Simulation summary

Task: estimate the r2SCAN, with independent particles result for Ag2Ru3Te7 in Pmn21 (gap: HSE06, wavelength: 438, period: 120, width: 36, height: 180).
Answer: n (film, λ = 438 nm) 3.97 and 438 nm k value of the film 2.56

Task: estimate the r2SCAN result for CaAl<sub>2</sub>O<sub>4</sub> in P2<sub>1</sub>/m.
Answer: ε<sub>s</sub> 9.3

Q: What does r2SCAN+rVV10 give for the ordered Cs<sub>2</sub>Te<sub>1.5</sub>S<sub>1.5</sub> (201) surface in P2<sub>1</sub>/m?
A: The ionisation energy is 3.90 eV.

Task: estimate the r2SCAN result for ordered Mg<sub>0.5</sub>Cd<sub>0.5</sub>Sb in P2<sub>1</sub>2<sub>1</sub>2<sub>1</sub> (temperature: 300).
Answer: highest principal lattice thermal conductivity (LTC) at 300 K from an r2SCAN phonon BTE calculation 2.03 W/(m·K), lattice contribution to the thermal conductivity at 300 K (directional average, single isotope per element, r2SCAN + BTE) 1.87 W/(m·K), four-phonon scattering fraction for heat-carrying modes at 300 K from the Boltzmann transport equation with r2SCAN 9.0 %, mean free path above which phonons carry half of the heat at 300 K (Boltzmann transport, r²SCAN) 112.8 nm, lattice thermal conductivity along the a axis at 300 K from the Boltzmann transport equation with r2SCAN 2.03 W/(m·K) and BTE-calculated b-direction phonon thermal conductivity κ<sub>ph</sub> at 300 K in r2SCAN 1.69 W/(m·K)

Q: What does r2SCAN+U give for MgCrP<sub>2</sub>O<sub>7</sub> in P-1?
A: The shear modulus is 62 GPa and the elastic modulus is 158 GPa.

Task: estimate the r2SCAN with the coupling to phonons result for NdTh in R-3m.
Answer: electronic specific heat coefficient γ calculated with r2SCAN 12.99 mJ/(mol K²)

Q: What does r2SCAN give for the (511) surface of HgS2 in Pa-3?
A: The surface energy per unit area is 0.22 J m-2.

Q: What does r2SCAN give for ZnTeO4 in Cmmm?
A: The bulk modulus B<sub>0</sub> is 146 GPa.

Q: What does PBE0 give for NaScTi<sub>2</sub>O<sub>6</sub> in R3?
A: The computed direct band gap is 6.05 eV, the D<sub>calc</sub> is 3.90 g/cc and the energy above the convex hull of competing phases is 2 meV per atom.

Task: estimate the HSE06 result for Cd<sub>2</sub>Si<sub>3</sub>Se<sub>8</sub> in P-4.
Answer: computed band gap E<sub>g</sub> 2.81 eV

Task: estimate the r2SCAN+rVV10 result for Cs4TeI2 in Cmmm.
Answer: formation energy -1.45 eV atom⁻¹

Q: What does r2SCAN+rVV10 give for the (010) surface of RbKPdP2 in Cmcm?
A: The ionisation energy is 1.43 eV.

Task: estimate the r2SCAN result for the (0001) surface of MgHf3N4 in P63/mmc.
Answer: work function Φ 3.69 eV

Q: What does r2SCAN, from the Fermi surface give for PtSi<sub>2</sub> in P4/mmm?
A: The average plasma frequency is 5.74 eV.

Task: estimate the HSEsol result for Li<sub>2</sub>Ti<sub>3</sub>Pd<sub>2</sub>AuIn<sub>3</sub> in I-4m2.
Answer: magnetic moment per atom 0.00 μB/atom

Task: estimate the r2SCAN result for ZnBe31O32 in I-4m2.
Answer: computed band gap E<sub>g</sub> 7.46 eV

Q: What does r2SCAN give for MgZr<sub>4</sub>N<sub>6</sub> in C2/c?
A: The average volume per atom is 12.8 Å³/atom.

Q: What does r2SCAN give for Zr<sub>3</sub>N<sub>4</sub> in Cmmm?
A: The magnetic moment per atom is 0.00 μB/atom.

Q: What does G₀W₀@r2SCAN (with r2SCAN's spin-orbit coupling added) give for MoO<sub>2</sub>F<sub>2</sub> in R3c?
A: The computed direct QP gap (G₀W₀+SOC) is 6.05 eV and the computed energy difference between the lowest direct and fundamental quasiparticle gaps (G₀W₀ including spin–orbit coupling) is 0.00 eV.

Q: What does strained cells' stresses (r2SCAN) give for Zn4GeO6 in I-42d (temperature: 300, bands: hse06, carriers: electrons, doping: 19)?
A: The longitudinal elastic modulus (AMSET input) is 164 GPa.

Task: estimate the r2SCAN result for VMn in Pm-3m.
Answer: ratio of the second-largest to the largest principal plasma energy 1, integrated solar absorptance A<sub>sol</sub> of an optically flat surface 46 %, visible light transmission (VLT) at 10 nm film thickness 25 %, Q<sub>LSP</sub> (−ε′/ε″) at 633 nm 0.00, optical reflectivity at a wavelength of 633 nm 47 % and reflectance difference between polarizations at 633 nm 0 points

Task: estimate the r2SCAN result for Rb<sub>2</sub>LiAlF<sub>6</sub> in Fm-3m.
Answer: average volume per atom 13.2 Å³/atom

Q: What does PBEsol give for SiO2 in R32?
A: The bulk modulus B<sub>0</sub> is 64 GPa.
Experiment gives SiO2 (amorphous) a bulk modulus of 36 GPa.

Q: What does DD-RSH-CAM with spin-orbit coupling give for Zr(SeO3)2 in R-3?
A: The computed smallest vertical gap relative to the band gap E<sub>g</sub>, both from DD-RSH-CAM is 0.66 eV.

Task: estimate the r2SCAN+U result for Na<sub>14</sub>Cu<sub>7</sub>Ti<sub>5</sub>Sn<sub>2</sub>O<sub>28</sub> in C2/m.
Answer: energy above the convex hull of competing phases 33 meV per atom

Q: What does HSE06 give for NaTiWCo<sub>2</sub>As<sub>3</sub> in P3m1?
A: The computed direct band gap is 1.55 eV.

Task: estimate the r2SCAN+rVV10 result for LiGe<sub>3</sub>N<sub>4</sub> in Pca2<sub>1</sub>.
Answer: average volume per atom 11.7 Å³/atom

Q: What does DD-r2SCANH give for Sc2O3 in Pbcn?
A: The computed band gap E<sub>g</sub> is 6.23 eV.
Measurements on Sc2O3 (Ia-3) find a band gap of 6.0 eV (approximate).

Task: estimate the r2SCAN+rVV10 result for CoAsS in Pca2<sub>1</sub>.
Answer: magnetic moment per atom 0.00 μB/atom

Q: What does r2SCAN+rVV10 give for the SiTeSe (101) surface in I2<sub>1</sub>2<sub>1</sub>2<sub>1</sub>?
A: The surface energy per unit area is 0.62 J m-2.

Q: What does r2SCAN+rVV10 give for CuCrSe<sub>2</sub> in R3m?
A: The average volume per atom is 18.8 Å³/atom.
In the lab, CuCrSe2 (R3m) shows a volume of 18.89 Å³/atom (diffraction).

Task: estimate the PBEsol, with the gap widened to HSE06's result for LiAl<sub>3</sub>GeSb<sub>2</sub> in P3m1 (carriers: holes).
Answer: optical dielectric constant ε<sub>∞</sub> with the gap opened to match HSE06 12.4 and ε<sub>static</sub> (E<sub>g</sub> widened to the HSE06 value) 14.7